Simulation summary

formula	symmetry	system	method	remark	result	measured
Ru2Co3Si10	R-3m	at 10 gigapascals	LAK	-	density of states within about 0.4 eV of the Fermi energy 0.299 states/eV per atom	-
Ga4AlPN6	R3	-	r2SCAN+rVV10	-	electron band mass 0.50 m0	-
Ag2CrO3	Pnna	-	DFT (r2SCAN)	-	total magnetic moment per atom 0.33 μB per atom	-
BaSi4O9	C2	with the lattice vectors of PbSi4O9	MACE-MPA-0 (machine-learned potential)	-	bulk elastic modulus 161 GPa	-
HfZrB4	P6/mmm	-3% biaxial strain in the (10-10) plane	DFT-LDA	-	density of states within about 0.2 eV of the Fermi energy 0.096 states/eV per atom; strain energy 38.28 meV atom⁻¹; average in-plane stress (tensile positive) -22.22 GPa	-
Ba2ZnF6	I4/mmm	biaxially strained by -2% in the (110) plane	DFT (r2SCAN)	-	mean atomic volume 14.8 Å^3/atom	-
Mn2CoPt2Ni3	Amm2	-	PET-OMat-S (machine-learned potential)	-	frequency of the lowest Γ-point optical mode (negative values denote imaginary frequencies) 98.45 1/cm	-
Pb2Cd2SnSe5	P-1	at 1 gigapascals	SG4	-	theoretical smallest valence-to-conduction band gap at the same k-point 0.851 eV	-
K2PdHg2Cl8	C2/m	biaxially strained by +1.5% in the (100) plane	DFT-LDA	doubtful: it relaxed to a cell whose proportions differ from the given one's by over 8%	mean atomic volume 22.9 Å^3/atom	-
ZrNiGe4	P4/mmm	-	hybrid DFT (HSE06)	-	density of states within about 0.2 eV of the Fermi energy 0.323 states/eV per atom	-
Gd3Pt2AuIn3	P-62m	with the lattice vectors of La3Pt2AuIn3	HSEsol	-	total magnetic moment per atom 2.47 μB per atom	-
Cr2BiTe6	P-31m	-	DFT (PBEsol)	doubtful	magnetocrystalline anisotropy energy (MAE, easy axis positive) -0.208 meV atom⁻¹; MAE density (easy axis if positive) -1.220 MJ/m³; M_orb for the most magnetic atomic species 0.024 μB	-
C4H10NO5Re	Pca21	at 1 gigapascals	r2SCAN+D3(BJ)	-	mean atomic volume 8.7 Å^3/atom	C4H10NO5Re (Pca21) at ambient pressure: volume = 9.40 Å³/atom (100 K, diffraction)
Mn3GeSn2	P6/mmm	spins antiparallel between neighbouring (0001) planes	DFT (PBEsol)	-	total magnetic moment per atom 0.00 μB per atom	-
fluorite-type PtAl2	Fm-3m	-	hybrid DFT (HSE06)	-	density of states within about 0.2 eV of the Fermi energy 0.327 states/eV per atom; mean carrier speed at the Fermi energy 12.10 10⁵ m/s	-
LaPt2Ge2	I4/mmm	with the lattice vectors of UPt2Ge2	r2SCAN-L	-	density of states within about 0.4 eV of the Fermi energy 0.657 states/eV per atom	-